Computed values

Task: estimate the SevenNet-0 (machine-learned potential) result for NdFeSi3 (space group I4mm).
Answer: incompressibility 110 GPa

Task: estimate the DFT-PBEsol result for rhombohedral HgPtF₆ (space group R-3).
Answer: incompressibility 29 GPa

Q: What does PET-OMat-S (machine-learned potential) give for orthorhombic NiPt₅Si₃ (space group Amm2)?
A: The incompressibility is 192 GPa.

Task: estimate the MACE-MPA-0 (machine-learned potential) result for rhombohedral Cs₂TeN₂ (space group R-3m).
Answer: incompressibility 18 GPa

Task: estimate the DFT-PBEsol result for Pb3SnSSe3 (space group Cm).
Answer: incompressibility 55 GPa

Task: estimate the DFT-PBEsol result for rhombohedral Al₅PBi₂Sb₂ (space group R3m).
Answer: incompressibility 53 GPa

Task: estimate the PET-OMAD-S (machine-learned potential) result for tetragonal ZnHgS₂ (space group I-42d).
Answer: incompressibility 67 GPa

Q: What does MACE-MPA-0 (machine-learned potential) give for Hg3STe2 (space group C2)?
A: The incompressibility is 16 GPa.

Task: estimate the DFT-r2SCAN result for zinc-blende MgSe (space group F-43m) (at 0.5 GPa).
Answer: incompressibility 52 GPa
Experimentally, MgSe (Fm-3m) has a bulk modulus of 62.8 GPa (powder, energy-dispersive X-ray diffraction under pressure).

Task: estimate the DFT-PBEsol result for tetragonal GaPbTi₂Zr₂ (space group I4mm).
Answer: incompressibility 109 GPa

Task: estimate the SevenNet-0 (machine-learned potential) result for tetragonal Ac₂SrS₂H₄ (space group I4/mmm).
Answer: incompressibility 64 GPa

Task: estimate the MACE-MPA-0 (machine-learned potential) result for Fe2Ni4MgHgN2 (space group I4/mmm).
Answer: incompressibility 141 GPa

Q: What does B3LYP give for tetragonal SnZn₂GeN₄ (space group I-4)?
A: The incompressibility is 154 GPa.

Task: estimate the DFT-PBEsol result for RuNiCu4 (space group P4/mmm).
Answer: incompressibility 203 GPa

Q: What does DFT-PBEsol give for rhombohedral HfHgN₂ (space group R-3m)?
A: The incompressibility is 170 GPa.

Q: What does DFT-PBEsol give for TiMnCoGe (space group F-43m)?
A: The incompressibility is 224 GPa.

Q: What does DFT-PBEsol give for rhombohedral Ga₅In₂As₇ (space group R3m)?
A: The incompressibility is 64 GPa.

Q: What does MACE-MPA-0 (machine-learned potential) give for Nb7Au (space group P4/mmm)?
A: The incompressibility is 179 GPa.

Task: estimate the PET-OMAD-S (machine-learned potential) result for Mg2CuSi2 (space group P4/mbm).
Answer: incompressibility 79 GPa

Task: estimate the PET-OMat-S (machine-learned potential) result for SrCa2LaIr (space group P4/mmm).
Answer: incompressibility 33 GPa

Task: estimate the DFT-PBEsol result for Ba2Ru2RhAuB4 (space group C222).
Answer: incompressibility 98 GPa

Task: estimate the DFT-PBEsol result for ZrInZn2 (space group P4/mmm).
Answer: incompressibility 105 GPa

Q: What does Stillinger-Weber (force field) give for monoclinic HgZn₃Se₄ (space group Cm)?
A: The incompressibility is 67 GPa.

Q: What does DFT-PBEsol give for rhombohedral Al₂PtBa (space group R3m)?
A: The incompressibility is 62 GPa.

Q: What does DFT-HSE06 give for triclinic GaInSb₂O₈ (space group P-1)?
A: The incompressibility is 199 GPa.

Q: What does SevenNet-0 (machine-learned potential) give for AgInGe2O6 (space group R3)?
A: The incompressibility is 126 GPa.

Task: estimate the DFT-PBEsol result for hexagonal Cu₆AuGe (space group P-6m2).
Answer: incompressibility 159 GPa

Q: What does PET-OMat-S (machine-learned potential) give for rhombohedral Al₂Y₂Sc₃N₇ (space group R-3m)?
A: The incompressibility is 188 GPa.

Q: What does DFT-PBEsol give for rhombohedral AgZn₂B (space group R3m)?
A: The incompressibility is 116 GPa.

Q: What does DFT-PBEsol give for tetragonal LiRbO (space group P4/nmm)?
A: The incompressibility is 10 GPa.

Q: What does DFT-r2SCAN give for monoclinic BiMn₃I₃ (space group Pm) (remark: not the ground state; doubtful: it relaxed to a cell whose proportions differ from the given one's by over 8%)?
A: The incompressibility is 14 GPa.

Task: estimate the DFT-PBEsol result for monoclinic Zn₄YLa₃Ca₄ (space group Cm) (remark: doubtful: it relaxed to a cell whose proportions differ from the given one's by over 8%).
Answer: incompressibility 33 GPa